1. KTaO3 (Pm-3m): r²SCAN (remark: without LO-TO splitting) highest zone-center phonon 530 cm⁻¹; vs experiment: highest zone-centre phonon = 546 cm⁻¹ (single crystal, 300 K, hyper-Raman scattering)
2. cubic rubidium cadmium fluoride (Pm-3m): r²SCAN (remark: without LO-TO splitting) highest zone-center phonon 418 cm⁻¹
3. ZrZnCu2Te4 (P-42m): r²SCAN (remark: without LO-TO splitting) highest zone-center phonon 252 cm⁻¹
4. GeSi2O6 (C2): r²SCAN (remark: without LO-TO splitting) highest zone-center phonon 1121 cm⁻¹